Crystal, Space group, Case, Theory, Remark, Result, lab value
Mg6Cu16Si7-type Nb6Ni16Ge7, -, -, DFT (r2SCAN), -, volume 12.6 Å³ per atom, -
YNiSb, "F-43m, no. 216", -, r2SCAN+rVV10, -, net magnetic moment 0.00 μB per atom, -
Mn2Se3, "R-3, no. 148", -, DFT (r2SCAN), -, largest atomic moment 4.14 μB; magnetisation 0.87 T; size of the spin polarisation at Fermi level 100 %; lead of parallel spins over the best other order 32 meV per magnetic atom, -
quadruple perovskite NaMn7O12 (211), "Im-3, no. 204", -, DFT (r2SCAN), -, surface energy 1.35 J/m², -
ErNiO3 perovskite, "P21/c, no. 14", -, r2SCAN+U, -, formation energy -2.56 eV per atom, -
Ca6ZrO8, "Fm-3m, no. 225", -, hybrid DFT (HSE06), -, volume 14.5 Å³ per atom, -
MgRh2Si, "Fm-3m, no. 225", -, DFT (r2SCAN), -, shear modulus 92 GPa; Young's modulus 238 GPa, -
B2 FeCo, Pm-3m, (110) surface, RPBE, "on (110), O next to Fe, H to Co and Fe", barrier to splitting gaseous H2O in RPBE 0.59 eV; barrier to splitting adsorbed H2O in RPBE 0.78 eV; transition-state energy for splitting H2O in RPBE 0.59 eV; energy of H2O's fragments side by side in RPBE -0.27 eV, -
GaSe, "I4/mcm, no. 140", -, r2SCAN+rVV10, -, formation energy -0.47 eV per atom, GaSe (P-6m2): formation enthalpy = -159 kJ/mol (298 K)
Y6Mg5Sn, Cmmm, (010) surface, DFT (r2SCAN), -, surface energy 1.02 J/m², -
Cd3ZnSe4, "P-43m, no. 215", -, derived from a search for surface states (r2SCAN+rVV10), -, share of the crystal's semilocal gap that the face keeps 96 %, -
MgIn2GeN4, I-42m, interstitial P, DFT (r2SCAN), -, volume that one added P atom takes up 20.4 Å³; change of the cell's net moment with one P atom added 0.93 μB, -
Ho4In3, "R-3, no. 148", -, r2SCAN+rVV10, -, elongation of the equilibrium shape 1.01; flatness of the equilibrium shape 1; share of the equilibrium shape on its main form of face 34 %; mean surface energy of the equilibrium shape 1.22 J/m²; formation energy of a 5 nm particle -0.292 eV per atom; sphericity of the equilibrium shape 0.95, -
Hf2B3, Cmcm, interstitial Ni, DFT (r2SCAN), "with one B atom pushed out of its site, with the framework broken", binding energy of one added Ni atom -3.96 eV, -
MgTiRh (001), "P4/nmm, no. 129", -, "RPA, on RPBE's structures", -, adsorption energy of OH in the RPA -1.30 eV; adsorption energy of O in the RPA -1.58 eV; adsorption energy of O less that of OH in the RPA -0.28 eV, -
Bi2OsO6, "C2/c, no. 15", -, DFT (r2SCAN), -, net magnetic moment 0.00 μB per atom, -